Crystal  Space group  Case  Method  V/N [Å^3/atom]  experimental value
DyInSe2  No. 166  -  GGA-PBEsol  27  -
RuCuAl  No. 74  -  r²SCAN  13  -
ordered Ag3Ta0.5Nb0.5S4  No. 115  -  HSE  29  -
CrSi2  No. 70  -  GGA-PBEsol  12  CrSi2 (P6422): volume 12.02 Å³/atom (diffraction)
La6Sn3N2  No. 139  -  GGA-PBEsol  29  -
Hf2ZrTiSi4  Pm  -  SevenNet-0 (machine-learned potential)  17  -
BeCu2SiTeSe3  No. 1  P1 order with 67% unlike pairs  PET-OMat-S (machine-learned potential)  21  -
Ti2Si5C5Sn2  No. 160  -  r²SCAN  15  -
GeSiC  No. 46  at 9 GPa  WC  13  -
VMo3S7Se  Cm  -  HSE06+D3(BJ)  17  -
V2MoIr9  No. 123  -  HSE  14  -
V3W2Al  P4/mmm  -  GGA-PBEsol  14  -
tetragonal tungsten bronze K2LaNb5O15  No. 127  -2.4% biaxial strain in the (001) plane  BEEF-vdW  13  -
Sc4Sn3Ge  Pmm2  -3% uniaxial strain along [001]  r²SCAN  22  -
TiCoPtAl  No. 51  -  r²SCAN  14  -
SrAuAl2Ge  No. 107  at 0.5 GPa  GGA-PBEsol  20  -